Simulation summary

Compound; Symmetry; Case; expt.; Theory; Remark; Ionization potential [eV]
RbNaHg2Br6(11-20) surface; R-3, rhombohedral; 14.2 Å film; -; HSE06; doubtful: the cells may differ in a second way, such as a distortion that only some of them made, so their differences needn't come from the stated change; 7.6
InSiTe3; -; free-standing 2D crystal; -; r2SCAN+D3(BJ); -; 5.5
InAlBi2(1 1 0) surface; I-42d, tetragonal; 7.0 Å film; -; vdW-DF3-opt1; -; 4.6
Mg3Zn3S5Se(0 1 0) surface; Cm, monoclinic; 17.7 Å film; -; MS2; -; 6.2
Tl2MnCl2Br4; I4/mmm; (101) surface, 11.4 Å film; -; HISS; -; 7.7
In3Al2N4As(11-20) surface; R3m, rhombohedral; 3.5 Å film; -; HSE06; -; 6.1
FrRbMnF6(1 1 0) surface; F-43m, cubic; 9.4 Å film; -; HSE06; -; 9.3
Cu2CdSiS4; I-42m; (100) surface, 8.1 Å film; -; PBEsol; -; 5.7
Sr5N2S2(0 1 0) surface; C2/m, monoclinic; 9.7 Å film; -; TASK; -; 2.5
BaAlSnH; -; (11-20) slab, about 11 Å thick (on the ordered crystal's own axes); -; LDA; -; 4.0
AgZnGaSe3; Cm; (010) surface, 6.0 Å film; -; PBEsol+D3(BJ); -; 5.6
In2AlAs2Sb(0 1 0) surface; Cm, monoclinic; 6.5 Å film; -; LDA; -; 5.1
RbCuO2(1 0 0) surface; Cmcm, orthorhombic; 12.1 Å film; -; PBEsol; -; 3.6
Sn2InSbTe5; Cmc21; sheet, 1 layer; -; r2SCAN+rVV10; -; 4.7
Ag3AsS4; Pmn21; (100) surface, 7.7 Å film; -; HSE06; -; 6.5
AgBi2O3F(0 1 0) surface; P21/m, monoclinic; 8.9 Å film; -; LDA; -; 5.3
stannic sulfide(1 1 0) surface; I-42d, tetragonal; 10.1 Å film; SnS2 (P-3m1): ionisation energy = 6.54 eV; PBEsol; -; 6.5
CsInBr2(0 0 1) surface; C2/c, monoclinic; 13.3 Å film; -; mTASK; -; 4.7
Rb2K2BeAs2; -; (11-20) slab, about 8 Å thick (on the ordered crystal's own axes), with Mg for the outermost Be; -; HSE06; -; 3.2
Zr2VSe6; R-3, rhombohedral; free-standing 2D crystal, 1 layer; -; HISS; -; 6.1
Sc6TeO12(10-11) surface; R-3, rhombohedral; 11.8 Å film; -; r²SCAN; -; 6.4
Mg2Pb3S4Se; R-3m; (11-20) surface, 6.0 Å film; -; PBEsol; -; 4.6
RaAg2SiSe4(1 0 0) surface; I222, orthorhombic; 10.3 Å film; -; PBEsol; doubtful: the cells may differ in a second way, such as a distortion that only some of them made, so their differences needn't come from the stated change; 4.7
Pb5Se4Te(1 0 0) surface; I4/mmm, tetragonal; 8.7 Å film; -; BEEF-vdW; -; 4.8
calcium metastannate(10-11) surface; R-3, rhombohedral; 13.6 Å film; CaSnO3 (Pnma): ionisation energy = 8.207 eV (film, 17 nm, in situ UPS); r2SCAN+rVV10+SOC; -; 5.3
CdHg2Zn2Se5; I-4m2; (100) surface, 6.3 Å film; -; HISS; -; 6.2
Zn2In2O5(11-20) surface; R3m, rhombohedral; 5.2 Å film; -; HSE06; -; 6.3
MgV2Cl6; C2/m, monoclinic; free-standing 2D crystal, 2 layers; -; LDA; not the ground state; 4.6
SrSnS2(1 0 0) surface; P21/m, monoclinic; 8.4 Å film; -; HSE06; -; 4.9
scheelite-type RbO4I(0 0 1) surface; -; 6.5 Å film; -; BLYP; -; 7.5
SrZnSi(11-20) surface; P63/mmc, hexagonal; 8.5 Å film; -; LDA; -; 3.7
Pb4O2SBr2(0 1 0) surface; C2/m, monoclinic; 8.1 Å film; -; LDA; -; 5.2